DFT results

Crystal	Space group	Case	experimental value	Method	Remark	Result
Rb2MoOCl5	I4mm	on the lattice of K2MoOCl5	-	HLE17	-	largest atomic spin magnetic moment 0.981 μ_B
C8H28F6N2O4V2	P-1, #2	at 0.5 GPa	-	r2SCAN+D3(BJ)	-	largest atomic spin magnetic moment 0.792 μ_B
NaCrS2	P-3m1	-	NaCrS2 (O3-type layered, rhombohedral, R-3m): ordered moment = 3 μB (for Cr, quoted experimental value)	WC	-	largest atomic spin magnetic moment 2.745 μ_B
As2BaO8V	C2/m, #12	at 5 GPa	-	r2SCAN	-	largest atomic spin magnetic moment 0.985 μ_B
MnO3Zr	R3c, #161	under biaxial strain of +0.75% in the (0001) plane	-	MS2	-	largest atomic spin magnetic moment 4.440 μ_B
Ba3FeO9Ta2	P-3m1, #164	-	-	r2SCAN+rVV10	-	largest atomic spin magnetic moment 3.682 μ_B
KPuCO5	P63/mmc	-	-	HISS	-	largest atomic spin magnetic moment 2.440 μ_B
MoSe6V2	P-6m2, #187	-1% [11-20] uniaxial strain	-	rev-vdW-DF2	-	largest atomic spin magnetic moment 0.823 μ_B; strain-induced change in total energy 0.918 meV/atom; applied uniaxial stress (σ > 0 for tension) -1.393 GPa
Na3Mn2BiO6	C2/m	at 10 GPa	-	r2SCAN+rVV10	-	largest atomic spin magnetic moment 3.610 μ_B
Na2ScCrSe4	P2/m	spins 120° spiral	-	PBEsol	-	largest atomic spin magnetic moment 2.890 μ_B; magnetic energy difference ΔE vs. the FM-start calculation 10.98 meV per Cr atom
manganous oxide	Cm, #8	at 8 GPa	MnO (Fm-3m) at ambient pressure: ordered moment = 5 μB (for Mn, neutron diffraction)	B1WC	-	largest atomic spin magnetic moment 4.322 μ_B
Cs2I6KV	Fm-3m, #225	-	-	PBEsol+SOC	-	largest atomic spin magnetic moment 1.961 μ_B; largest orbital moment magnitude on any atom 0.124 μ_B
GdVO4	I41/amd	-	-	v2-sregTM	-	largest atomic spin magnetic moment 6.792 μ_B
Ba2GaFe3O8	P3	-	-	revTPSS	not the ground state; doubtful: the run may have ended in a false, metastable or unconverged electronic or spin state	largest atomic spin magnetic moment 3.721 μ_B
KLiMnCl6	P312	-	-	r2SCAN+rVV10	-	largest atomic spin magnetic moment 2.984 μ_B
ClErO4Sb2	P4/mmm, #123	-	-	r2SCAN	-	largest atomic spin magnetic moment 2.924 μ_B
Co3O8P	R-3m, #166	at 20 GPa	-	HSE06	-	largest atomic spin magnetic moment 0.438 μ_B
pyrochlore gadolinium stannate	-	-	ordered moment = 6 μB (pyrochlore, for Gd, 0.1 K, powder neutron diffraction)	PBEsol	-	largest atomic spin magnetic moment 6.783 μ_B
SrMnAs2	I4/mmm	at 1.5 GPa	-	HISS	-	largest atomic spin magnetic moment 4.033 μ_B
Au7CoSi2	I4/mmm, #139	constrained to the CoPt7Si2 lattice	-	MS0	-	largest atomic spin magnetic moment 2.232 μ_B
CuMnO2	P-1, #2	uniaxial ε_[100] = +1%, ε_⊥ = 0	unstrained CuMnO2 (triclinic low-temperature crednerite (C-1 setting), P-1): ordered moment = 3.03 μB (for Mn, 4 K, neutron powder diffraction)	r2SCAN	-	largest atomic spin magnetic moment 3.711 μ_B; strain-induced change in total energy 0.730 meV/atom; applied uniaxial stress (σ > 0 for tension) 2.554 GPa
oxygen	P4_12_12, #92	at 4 GPa	-	LC-ωPBE	-	largest atomic spin magnetic moment 0.826 μ_B
H6MgMn	P312, #149	-	-	PBEsol+SOC	not the ground state	largest atomic spin magnetic moment 2.946 μ_B; largest orbital moment magnitude on any atom 0.001 μ_B
manganese(II) selenate	Cmcm, #63	under biaxial strain of -0.75% in the (001) plane	unstrained MnSeO4 (α, NiSO4 type, Cmcm): ordered moment = 4.76 μB (for Mn, 5 K, neutron diffraction)	revTPSS	-	largest atomic spin magnetic moment 4.464 μ_B
AgInMnTe3	Cm, #8	↑↑↓ spin order	-	r2SCAN	-	largest atomic spin magnetic moment 4.370 μ_B; energy difference ΔE with respect to the FM-initialised solution -22.11 meV per Mn atom
CrTeBr	C2/m	-	-	HLE17	-	largest atomic spin magnetic moment 3.746 μ_B
manganese disulphide	Fd-3m, #227	-	MnS2 (Pa-3): ordered moment = 5 μB (for Mn, 4.2 K)	r2SCAN	-	largest atomic spin magnetic moment 3.193 μ_B
CrIO6Tl	C2, #5	ferromagnetic alignment	-	HSE06	-	largest atomic spin magnetic moment 2.020 μ_B
B2CrGaO6	R-3, #148	ferromagnetic alignment	-	DSH	-	largest atomic spin magnetic moment 2.952 μ_B
Co2Ga3RuSc3	P-62m, #189	-	-	r2SCAN	doubtful	largest atomic spin magnetic moment 1.042 μ_B
Sb4U3	I-43d, #220	under biaxial strain of +2.4% in the (111) plane	unstrained Sb4U3 (Th3P4 type, I-43d): ordered moment = 2.36 μB (for U, U5-6 sites, net moment along [001])	MS1	-	largest atomic spin magnetic moment 2.207 μ_B
BrLaNiO6	P312, #149	↑↑↓ spin order	-	r2SCAN	-	largest atomic spin magnetic moment 1.645 μ_B; relative energy E_rel (ferromagnetic start = 0) -5.498 meV per Ni atom